Calculated properties

| formula | symmetry | system | theory | shear modulus [GPa] | Young's modulus [GPa] | measured |
|---|---|---|---|---|---|---|
| LaAl2Si2 | P-3m1 | - | DFT-PBEsol | 41 | 104 | - |
| Cu2Zn2Ga | P3m1 | - | DFT (r2SCAN) | 54 | 140 | - |
| LiNdO2 | P2_1/c | - | DFT (r2SCAN) | 64 | 162 | - |
| AlBO3 | Cmcm | - | DFT (r2SCAN) | 108 | 274 | - |
| K2Ta4O11 | R-3c | nonmagnetic calculation | DFT (r2SCAN) | 51.7 | 142 | - |
| ScTaB4 | Immm | - | DFT (r2SCAN) | 257 | 580 | - |
| HfNbBi2 | Amm2 | - | r2SCAN+D4 | 56 | 142 | - |
| ZnBe7O8 | P-4m2 | - | DFT (r2SCAN) | 133 | 329 | - |
| Tl2InGaTe4 | C2/c | - | r2SCAN+rVV10 | 11 | 28 | - |
| Ba9Cd4Sb8Te | Pbam | - | r2SCAN+rVV10 | 19 | 48 | - |
| PbCu2O3 | Pmmn | - | r2SCAN+U+rVV10 | 27 | 70 | - |
| CrNbO4 | P2/c | - | r2SCAN+U | 86 | 228 | CrNbO4 (alloy, P42/mnm): shear modulus = 100 GPa, Young's modulus = 253 GPa |
| Sm3ThP4 | Cmmm | - | DFT (r2SCAN) | 62 | 152 | - |
| NbMn2P12 | C2/c | - | DFT (r2SCAN) | 117 | 275 | - |
| LiZnBS3 | Cc | - | DFT (r2SCAN) | 24 | 60 | - |
| xenotime YPO4 | I4_1/amd | - | r2SCAN+rVV10 | 66 | 174 | - |